Benchmark for 312 MAX phase Hf3SnC2

Lattice constant a
- calculated, DFT-r2SCAN: 3.324 Å
- lab: 3.316 Å (polycrystal)
- lab: 3.32 Å

Lattice constant c
- calculated, DFT-r2SCAN: 19.69 Å
- lab: 19.611 Å (polycrystal)
- lab: 19.61 Å

Density
- calculated, DFT-r2SCAN: 11.94 g/cm³
- lab: 12.3 g/cm³ (theoretical density from lattice parameters)